Computed values

[r2SCAN+rVV10] C13H16Br2Zr [P-1]: pressure coefficient of the band gap dE_g/dP = -73.3 meV/GPa, calculated ∂Eg/∂(ln V) = 0.77 eV, calculated rate of change of the minimum vertical gap with the natural logarithm of volume = 0.42 eV, hydrostatic bulk modulus = 10.5 GPa
[r2SCAN+U] manganese indium gallium fluoride (MnInGaF6) [P312]: pressure coefficient of the band gap dE_g/dP = -146 meV/GPa, calculated ∂Eg/∂(ln V) = 4.83 eV, volume dependence of the magnetic moment, ∂ln m/∂ln V = 0.00, hydrostatic bulk modulus = 33.0 GPa
[r²SCAN] barium zinc oxide (Ba3ZnO4) [R-3c]: pressure coefficient of the band gap dE_g/dP = -5.8 meV/GPa, calculated ∂Eg/∂(ln V) = 0.44 eV, calculated rate of change of the minimum vertical gap with the natural logarithm of volume = -1.96 eV, hydrostatic bulk modulus = 76.4 GPa
[r2SCAN+rVV10] C10H15ClN4O2S [P-1]: pressure coefficient of the band gap dE_g/dP = -73.2 meV/GPa, calculated ∂Eg/∂(ln V) = 0.91 eV, calculated rate of change of the minimum vertical gap with the natural logarithm of volume = 0.81 eV, hydrostatic bulk modulus = 12.4 GPa
[r2SCAN+U] yttrium cobalt titanium oxide (Y2CoTiO6) [P21/c]: pressure coefficient of the band gap dE_g/dP = -12.8 meV/GPa, calculated ∂Eg/∂(ln V) = 2.34 eV, calculated rate of change of the minimum vertical gap with the natural logarithm of volume = 2.05 eV, volume dependence of the magnetic moment, ∂ln m/∂ln V = 0.02, hydrostatic bulk modulus = 183 GPa
[r²SCAN] Al2AsS4 [P4/nnc]: pressure coefficient of the band gap dE_g/dP = 75.0 meV/GPa, calculated ∂Eg/∂(ln V) = -2.12 eV, calculated rate of change of the minimum vertical gap with the natural logarithm of volume = -2.12 eV, hydrostatic bulk modulus = 28.3 GPa
[r²SCAN] magnesium cadmium sulfide (MgCdS2) [Pna21]: pressure coefficient of the band gap dE_g/dP = 63.8 meV/GPa, calculated ∂Eg/∂(ln V) = -3.83 eV, calculated rate of change of the minimum vertical gap with the natural logarithm of volume = -3.83 eV, hydrostatic bulk modulus = 60.0 GPa
[r2SCAN+U] Ge2MgNiO6 [C2/c]: pressure coefficient of the band gap dE_g/dP = 4.3 meV/GPa, calculated ∂Eg/∂(ln V) = -0.52 eV, calculated rate of change of the minimum vertical gap with the natural logarithm of volume = -0.50 eV, volume dependence of the magnetic moment, ∂ln m/∂ln V = 0.01, hydrostatic bulk modulus = 121 GPa
[r²SCAN] monoclinic gallium(III) sulfide [Cc]: pressure coefficient of the band gap dE_g/dP = 58.4 meV/GPa, calculated ∂Eg/∂(ln V) = -2.27 eV, calculated rate of change of the minimum vertical gap with the natural logarithm of volume = -2.27 eV, hydrostatic bulk modulus = 38.8 GPa; vs measured: bulk modulus = 49 GPa (powder, high-pressure X-ray diffraction data of Lai et al.)
[r2SCAN+U+rVV10] Rb2VBr6 [Immm]: pressure coefficient of the band gap dE_g/dP = -55.5 meV/GPa, calculated ∂Eg/∂(ln V) = 1.00 eV, calculated rate of change of the minimum vertical gap with the natural logarithm of volume = 0.93 eV, volume dependence of the magnetic moment, ∂ln m/∂ln V = 0.11, hydrostatic bulk modulus = 18.1 GPa
[r²SCAN] barium hafnium tin oxide (Ba3HfSn2O9) [P-3m1]: pressure coefficient of the band gap dE_g/dP = 78.9 meV/GPa, calculated ∂Eg/∂(ln V) = -12.9 eV, calculated rate of change of the minimum vertical gap with the natural logarithm of volume = -13.4 eV, hydrostatic bulk modulus = 163 GPa
[r2SCAN+rVV10] C12H15ClO3 [P-1]: pressure coefficient of the band gap dE_g/dP = -45.8 meV/GPa, calculated ∂Eg/∂(ln V) = 0.58 eV, calculated rate of change of the minimum vertical gap with the natural logarithm of volume = 0.43 eV, hydrostatic bulk modulus = 12.7 GPa
[r2SCAN+rVV10] CaAg2SnS4 [I-42m]: pressure coefficient of the band gap dE_g/dP = -13.8 meV/GPa, calculated ∂Eg/∂(ln V) = 0.58 eV, hydrostatic bulk modulus = 42.3 GPa
[r2SCAN+U] copper nickel oxide (Cu2NiO4) [C2/c]: pressure coefficient of the band gap dE_g/dP = -0.1 meV/GPa, calculated ∂Eg/∂(ln V) = 0.01 eV, calculated rate of change of the minimum vertical gap with the natural logarithm of volume = 0.06 eV, volume dependence of the magnetic moment, ∂ln m/∂ln V = 0.08, hydrostatic bulk modulus = 146 GPa
[r2SCAN+rVV10] C14H8Mn2N12W [P-1]: pressure coefficient of the band gap dE_g/dP = -170 meV/GPa, calculated ∂Eg/∂(ln V) = 3.37 eV, calculated rate of change of the minimum vertical gap with the natural logarithm of volume = 3.66 eV, volume dependence of the magnetic moment, ∂ln m/∂ln V = -0.01, hydrostatic bulk modulus = 19.8 GPa
[r²SCAN] Cu3O14P4Zn [P21/c]: pressure coefficient of the band gap dE_g/dP = -33.9 meV/GPa, calculated ∂Eg/∂(ln V) = 1.62 eV, calculated rate of change of the minimum vertical gap with the natural logarithm of volume = 1.67 eV, volume dependence of the magnetic moment, ∂ln m/∂ln V = -0.03, hydrostatic bulk modulus = 47.7 GPa
[r2SCAN+rVV10] C20H24N2 [P-1]: pressure coefficient of the band gap dE_g/dP = -100 meV/GPa, calculated ∂Eg/∂(ln V) = 0.96 eV, calculated rate of change of the minimum vertical gap with the natural logarithm of volume = 0.83 eV, hydrostatic bulk modulus = 9.6 GPa
[r2SCAN+rVV10] C14H18O2 [P-1]: pressure coefficient of the band gap dE_g/dP = -110 meV/GPa, calculated ∂Eg/∂(ln V) = 1.33 eV, calculated rate of change of the minimum vertical gap with the natural logarithm of volume = 1.36 eV, hydrostatic bulk modulus = 12.1 GPa
[r2SCAN+rVV10] S3SeSn2 [Pm]: pressure coefficient of the band gap dE_g/dP = -21.4 meV/GPa, calculated ∂Eg/∂(ln V) = 0.53 eV, calculated rate of change of the minimum vertical gap with the natural logarithm of volume = 0.25 eV, hydrostatic bulk modulus = 24.6 GPa
[r2SCAN+rVV10] C10H8O3 [P-1]: pressure coefficient of the band gap dE_g/dP = -154 meV/GPa, calculated ∂Eg/∂(ln V) = 2.10 eV, calculated rate of change of the minimum vertical gap with the natural logarithm of volume = 1.57 eV, hydrostatic bulk modulus = 13.6 GPa
[r2SCAN+rVV10] CuGaSeTe [Cc]: pressure coefficient of the band gap dE_g/dP = 72.1 meV/GPa, calculated ∂Eg/∂(ln V) = -4.66 eV, calculated rate of change of the minimum vertical gap with the natural logarithm of volume = -4.66 eV, hydrostatic bulk modulus = 64.7 GPa
[r2SCAN+rVV10] rubidium lithium dysprosium bromide (Rb2LiDyBr6) [Fm-3m] (remark: 4f levels left out): pressure coefficient of the band gap dE_g/dP = -39.7 meV/GPa, calculated ∂Eg/∂(ln V) = 0.91 eV, calculated rate of change of the minimum vertical gap with the natural logarithm of volume = 0.91 eV, hydrostatic bulk modulus = 22.8 GPa
[r²SCAN] tetragonal potassium azide [I4/mcm]: pressure coefficient of the band gap dE_g/dP = 41.1 meV/GPa, calculated ∂Eg/∂(ln V) = -0.98 eV, calculated rate of change of the minimum vertical gap with the natural logarithm of volume = -0.98 eV, hydrostatic bulk modulus = 23.8 GPa; vs measured: bulk modulus = 18.6 GPa
[r²SCAN] gadolinium orthogallate [R-3c]: pressure coefficient of the band gap dE_g/dP = 13.2 meV/GPa, calculated ∂Eg/∂(ln V) = -2.57 eV, calculated rate of change of the minimum vertical gap with the natural logarithm of volume = -2.57 eV, volume dependence of the magnetic moment, ∂ln m/∂ln V = 0.01, hydrostatic bulk modulus = 195 GPa